Formula; Space group; Case; Theory; Remark; Total magnetic moment per atom [μB/atom]; experimental value
U₃O₈; No. 65; (010) plane strained biaxially by +1.5%; DFT-r2SCAN; -; 0.18; -
Fe₆ScGe₄; No. 166; all spins aligned parallel; SOGGA; -; 0.91; -
Rh₃MnO₈; No. 166; -; LDA (VWN); -; 0.17; -
GaFe₂AgTe₄; No. 1; -; DFT-PBEsol; not the ground state; 0.82; -
Cr₂Nb₂TaN₅; No. 44; -; HSE12; -; 0.47; -
Zn₂CoMn; No. 139; -; DFT-HSE06; -; 1.32; -
Ni₅Li; No. 155; -; MS0; -; 0.55; -
VCo; Pm-3m; +3% uniaxial strain along [111], other dimensions held; WC; -; 0.92; -
Mn₆Te₅S; No. 146; -; DFT-PBEsol; -; 0.00; -
Al₄CuMn₃; No. 47; (001) plane strained biaxially by -2.4%; MS-B86bl; -; 0.76; -
TiBrI₂; No. 40; +3% strain applied along the [010] axis; HSE06+D3(BJ); -; 0.25; -
Co₂Ni₃; No. 65; lattice parameters set to Rh₃Co₂ values; AM05; -; 1.12; -
Al₁₁Cr₄; No. 2; at 12 gigapascals; DFT-r2SCAN; doubtful: the cells may differ in a second way, such as a distortion that only some of them made, so their differences needn't come from the stated change; 0.07; -
PtFe₂B₂; No. 127; lattice parameters set to Fe₂NiB₂ values; DFT-r2SCAN; -; 0.86; -
NiGeF₄; No. 15; -; DFT-PBEsol; -; 0.33; -
Pt₃Fe₂Mn₅; No. 123; -; DFT-PBEsol; -; 1.83; -
Pd₄Co; No. 139; all spins aligned parallel; BEEF-vdW; -; 0.61; -
Ga₂Hf₂Fe; No. 127; -; optB88-vdW; -; 0.21; -
Mn₂Ge; No. 194; -3% strain along [0001], no Poisson relaxation; mBEEF; -; 2.09; -
FePt; Pmma; -; MVS; -; 0.00; FePt (P4/mmm): net moment = 1.7 μB/atom
LiEuTeF; No. 129; -; DFT-HSE06; -; 1.75; -
Ga₂Co₄FeMn; No. 160; R3m-ordered, unlike-pair fraction 50%; r2SCAN+rVV10; -; 1.25; -
CoFe₃; No. 10; -; PBEsol+SOC; -; 2.29; CoFe3 (phase not stated): saturation moment per atom = 2.5 μB (approximate peak value of Fe-Co alloys near this composition)
CoAu₇; No. 225; lattice parameters set to Ir₇Co values; PBEsol+SOC; -; 0.14; -
Cs2NaSmCl6; Fm-3m; at 4 GPa; PBEsol+SOC; -; 0.50; -
ZnPt₅Fe₂; No. 139; ferromagnetic (001) sheets with alternating magnetization; DFT-r2SCAN; -; 0.00; -
Al₂CoFe; No. 123; -; DFT-PBEsol; -; 0.10; -
IrFeHf₂; No. 123; -; DFT (LDA); -; 0.18; -
InMnAgTe₃; No. 8; all spins aligned parallel; B3LYP; -; 0.83; -
OsRuFe2P4; Pm; -; TM; -; 0.03; -
Co₇Cr₃; No. 12; lattice parameters set to Cr₃Ir₇ values; DFT-r2SCAN; -; 2.23; -
NaCrF6; Fm-3m; on the lattice of NaMoF6; DFT-r2SCAN; -; 0.12; -